DFT results

Ga (Cmce), +2% uniaxial strain along [010], other dimensions held
functional: DFT (PBEsol)
remark: without LO-TO splitting
highest phonon wavenumber at q = 0 (without LO–TO splitting): 232 1/cm
measured: unstrained Ga (Cmce): highest zone-centre phonon 246 cm⁻¹ (Raman scattering)

hexagonal TaB₂
functional: r2SCAN meta-GGA
remark: without LO-TO splitting
highest phonon wavenumber at q = 0 (without LO–TO splitting): 808 1/cm

tetragonal PtS, biaxially strained by -2% in the (001) plane
functional: optB88-vdW
remark: without LO-TO splitting
highest phonon wavenumber at q = 0 (without LO–TO splitting): 460 1/cm

Nb₃V₂N₅ (No. 38)
functional: PET-OMat-S (machine-learned potential)
remark: without LO-TO splitting
highest phonon wavenumber at q = 0 (without LO–TO splitting): 614 1/cm

rhombohedral Bi₂Se₃ (No. 166), +1.6% biaxial strain parallel to (0001), zero out-of-plane strain
functional: PBE+D3(BJ)
remark: without LO-TO splitting
highest phonon wavenumber at q = 0 (without LO–TO splitting): 172 1/cm
measured: unstrained Bi2Se3 (rhombohedral, R-3m): highest zone-centre phonon 174 cm⁻¹ (Raman spectroscopy)

LiAgCl₂ (No. 123)
functional: PET-OMat-S (machine-learned potential)
remark: without LO-TO splitting
highest phonon wavenumber at q = 0 (without LO–TO splitting): 215 1/cm

Ga2S2Te (I4/mmm)
functional: PET-MAD-S 1.6 (machine-learned potential)
remark: without LO-TO splitting
highest phonon wavenumber at q = 0 (without LO–TO splitting): 248 1/cm

YAl₂N₃ (No. 71)
functional: DFT (PBEsol)
remark: without LO-TO splitting
highest phonon wavenumber at q = 0 (without LO–TO splitting): 652 1/cm